crystal  space group  case  functional  remark  result  observed
ordered ZnSe0.4Te0.6  Imm2  (100) surface, 6.3-Å-thick slab  HSE12+SOC  -  calculated smallest direct gap 2.877 eV  -
cubic calcium fluoride  -  (311) surface, 11.5-Å-thick slab  hybrid DFT (HSE06)  -  calculated smallest direct gap 7.571 eV  bulk CaF2 (Fm-3m): smallest direct gap 12.1 eV (far-UV reflectance)
Cs2PdI2Cl4  I4/mmm  (100) surface, 8.0-Å-thick slab  hybrid DFT (HSE06)  -  calculated smallest direct gap 2.760 eV  -
LaAuS2  C2/m  (010) surface, 4.6-Å-thick slab  hybrid DFT (HSE06)  -  calculated smallest direct gap 3.318 eV  -
BeHgS2  Pna21  (100) surface, 6.4-Å-thick slab  HSE12s  -  calculated smallest direct gap 3.072 eV  -
GaAlNSb  Cc  (010) surface, 3.7-Å-thick slab  HISS+SOC  -  calculated smallest direct gap 2.432 eV  -
Ca2CdSb2  Pnma  -  DFT (r2SCAN)  -  calculated smallest direct gap 0.739 eV  -
SiGe2N4  P21/m  (010) surface, 4.5-Å-thick slab  HSE06@PBE  -  calculated smallest direct gap 1.822 eV  -
gallium tantalate (GaTaO4)  C2/m  (110) surface, 7.2-Å-thick slab  DFT-PBEsol  -  calculated smallest direct gap 3.843 eV  -
HgGaSbTe  R3m  (11-20) surface, 8.9-Å-thick slab  DFT-PBEsol  -  calculated smallest direct gap 0.885 eV  -
yttrium bromide (YBr3)  R-3  2D form, 3 monolayers  DFT (LDA)  -  calculated smallest direct gap 3.837 eV  -
MgPbSnSe3  P3m1  (11-20) surface, 6.2-Å-thick slab  GW (G₀W₀@r2SCAN)  -  calculated smallest direct gap 1.615 eV  -
Pb4SSe2Te  P4/mmm  (110) surface, 15.4 Å film  HISS+SOC  -  calculated smallest direct gap 0.289 eV  -
In2Ga2PSb3  P3m1  (11-20) surface, 6.5 Å film  hybrid DFT (HSE06)  -  calculated smallest direct gap 1.171 eV  -
CaTi2WO8  C2/m  (100) surface, 10.5-Å-thick slab  hybrid DFT (HSE06)  -  calculated smallest direct gap 3.369 eV  -
RbAuSeS2  C2/c  (110) surface, 10.9 Å film  sX-LDA  -  calculated smallest direct gap 2.170 eV  -
CsPb2F5  I4/mmm  (100) surface, 11.8-Å-thick slab  HSEsol  doubtful: the cell's symmetry or starting geometry may have kept it from a lower structure  calculated smallest direct gap 4.644 eV  -
Al2S2Se  C2/m  2D form, 4 monolayers  r2SCAN+D3(BJ)  -  calculated smallest direct gap 2.740 eV  -
In2AlN3  I-4m2  -  hybrid DFT (HSE06)  -  calculated smallest direct gap 1.588 eV  -
KHS  Cmcm  (100) surface, 4.6 Å film  DFT-PBEsol  -  calculated smallest direct gap 3.263 eV  -
ZrSnS3Se  Pmn21  2D form, 2 monolayers  DFT (LDA)  doubtful: the gap is so narrow that the bands may be crossed or inverted  calculated smallest direct gap 0.616 eV  -
Cu2SiS3  Imm2  -  HISS  -  calculated smallest direct gap 1.683 eV  Cu2SiS3 (Cc): band gap 2.56 eV (powder)
Cs2SnCl3Br  I4mm  -  HISS+SOC  -  calculated smallest direct gap 2.195 eV  -
Si2CGe  Cm  (010) surface, 8.3-Å-thick slab  hybrid DFT (HSE06)  -  calculated smallest direct gap 1.132 eV  -
ScSbTe3  Pnma  (010) surface, 4.2-Å-thick slab  DFT (r2SCAN)  -  calculated smallest direct gap 1.247 eV  -
Sr2GaNbO6  I4/m  -  hybrid DFT (HSE06)  -  calculated smallest direct gap 4.958 eV  band gap 3.8 eV (powder, diffuse reflectance)
trirutile LiNbWO6  -  (100) surface, 9.4-Å-thick slab  sX-LDA  -  calculated smallest direct gap 4.202 eV  -
Sc2Ag2SnS6  C2/m  (010) surface, 5.6 Å film  HSEsol  -  calculated smallest direct gap 2.033 eV  -
SrAu2SnS4  I222  -  hybrid DFT (HSE06)  -  calculated smallest direct gap 2.330 eV  -
HfSn2S4Se2  C2/m  2D form, thickness 1 layer  HSE12s  -  calculated smallest direct gap 1.710 eV; hole mass (harmonic mean over directions) 0.254 m_e  -
CuBSe2  Pna21  -  DFT-PBEsol  -  calculated smallest direct gap 1.857 eV  -
Al2BP2As  I-4m2  (100) surface, 7.3-Å-thick slab  DFT (r2SCAN)  -  calculated smallest direct gap 1.059 eV  -